{"compound": "BN", "space_group": "F-43m", "method": "DFT-PBE", "average electron effective mass [m₀]": 0.39}
{"compound": "zinc-blende ZnO", "system": "+0.8% uniaxial deformation along [111]", "method": "GW (G₀W₀@PBE)", "calculated lowest direct bandgap [eV]": 1.650, "measured": "unstrained ZnO (zinc blende, F-43m): band gap = 3.27 eV"}
{"compound": "La2ScAlO6", "space_group": "R-3, #148", "method": "DFT-PBEsol", "calculated lowest direct bandgap [eV]": 4.429}
{"compound": "Nb2Cr2CN", "space_group": "P4mm", "method": "PET-OMat-S (machine-learned potential)", "formation energy per atom [eV atom⁻¹]": -0.49}
{"compound": "Sc2GaAlS6", "space_group": "R3, #146", "system": "+2% uniaxial deformation along [0001]", "method": "GW (G₀W₀@PBE)", "calculated bandgap [eV]": 2.66}
{"compound": "Li2CdPb", "space_group": "Fm-3m, #225", "method": "DFT-r2SCAN", "DOS within ~0.2 eV of E_F [states/eV per atom]": 0.321, "mean Fermi speed [10⁵ m/s]": 10.45}
{"compound": "TiBr3", "system": "2D sheet, uniaxially strained by +0.75% along a shortest lattice vector", "method": "DFT-PBE", "work function Φ [eV]": 4.85}
{"compound": "6H-SiC", "system": "initialized in form 2 of P63mc", "method": "DFT-PBE", "mean atomic volume [Å³/atom]": 10.5, "measured": "volume = 10.36 Å³/atom (6-layer polytype, diffraction)"}
{"compound": "Zn2CdTe3", "space_group": "Cmc21, #36", "method": "DFT-PBE", "calculated lowest direct bandgap [eV]": 0.899}
{"compound": "WMoS3Se", "space_group": "P3m1", "system": "-1.5% uniaxial strain along [0001]", "method": "PBE+D3(BJ)", "mean transverse normal strain [%]": 0.072}
{"compound": "Cd3SiS", "space_group": "P3m1, #156", "system": "in the unit cell of Ca3SiS", "method": "revPBE", "DOS within ~0.2 eV of E_F [states/eV per atom]": 0.273}
{"compound": "gamma-InSe", "space_group": "R3m", "system": "+0.75% uniaxial strain along [11-20]", "method": "PET-MAD-S 1.6+D3(BJ) (machine-learned potential)", "lowest optical-branch frequency at the BZ center (negative for an imaginary mode) [cm-1]": 36.12}
{"compound": "Sc3InN4", "space_group": "Cmmm, #65", "method": "GW (G₀W₀@PBE)", "calculated bandgap [eV]": 1.72}
{"compound": "Ge3C2", "space_group": "Imm2, #44", "system": "external pressure of 8 GPa", "method": "rev-vdW-DF2", "mean atomic volume [Å³/atom]": 13.2}
{"compound": "ScCa2TaO6", "space_group": "Pmm2, #25", "system": "in the unit cell of ScPb2TaO6", "method": "DFT-PBEsol", "calculated lowest direct bandgap [eV]": 2.951}
{"compound": "MgSnGe2O4", "space_group": "I4mm, #107", "system": "external pressure of 1 GPa", "method": "rev-vdW-DF2", "mean atomic volume [Å³/atom]": 15.2}
{"compound": "AuBr", "space_group": "P42/ncm, #138", "method": "PBE+D3", "average electron effective mass [m₀]": 0.57}
{"compound": "beta-MoGe2", "space_group": "I4/mmm, #139", "system": "(001) biaxial strain, ε = -0.5%", "method": "DFT-PBEsol", "a [Å]": 3.280, "lattice parameter c [Å]": 8.211, "density ρ [g/cm³]": 9.068, "average distance from each atom to its closest neighbor [Å]": 2.667, "smallest first-neighbour distance of germanium [Å]": 2.663, "largest Ge–ligand distance in the first coordination shell [Å]": 2.774, "measured": "unstrained MoGe2 (β, I4/mmm): a = 3.313, c = 8.195 Å (X-ray diffraction); unstrained MoGe2 (β, MoSi2 type, I4/mmm): density = 8.91 g/cm³ (X-ray)"}
{"compound": "rock-salt GaN", "space_group": "Fm-3m", "method": "DFT-PBE", "density ρ [g/cm³]": 7.127, "average distance from each atom to its closest neighbor [Å]": 2.137, "a [Å]": 4.273, "⟨d_NN⟩ (Ga site, 6-fold coordination) [Å]": 2.137, "measured": "GaN (wurtzite, P63mc): density = 6.1 g/cm³ (300 K)"}
{"compound": "HfO2", "space_group": "Pa-3, #205", "method": "DFT-PBEsol", "mean atomic volume [Å³/atom]": 11.2, "measured": "HfO2 (P21/c): volume = 11.53 Å³/atom (diffraction)"}
{"compound": "Ga2TeSe", "space_group": "R3m, #160", "system": "(0001) biaxial strain, ε = -0.75%", "method": "MACE-MPA-0+D3(BJ) (machine-learned potential)", "remark": "without LO-TO splitting", "top zone-centre optical mode [cm-1]": 267}
{"compound": "K2ZnZrO4", "space_group": "F-43m, #216", "method": "DFT-PBE", "a [Å]": 8.953, "density ρ [g/cm³]": 2.766, "average distance from each atom to its closest neighbor [Å]": 2.377, "smallest first-neighbour distance of oxygen [Å]": 1.929, "largest O–ligand distance in the first coordination shell [Å]": 1.948}
{"compound": "Sn2GeSiO8", "space_group": "Pm, #6", "method": "r2SCAN+rVV10", "hole effective mass (harmonic mean over directions) [m₀]": 1.600}
{"compound": "K3Cl2Br", "space_group": "P-3m1, #164", "system": "under biaxial strain of +2% in the (0001) plane, other dimensions fixed", "method": "PBE0", "calculated lowest direct bandgap [eV]": 6.602}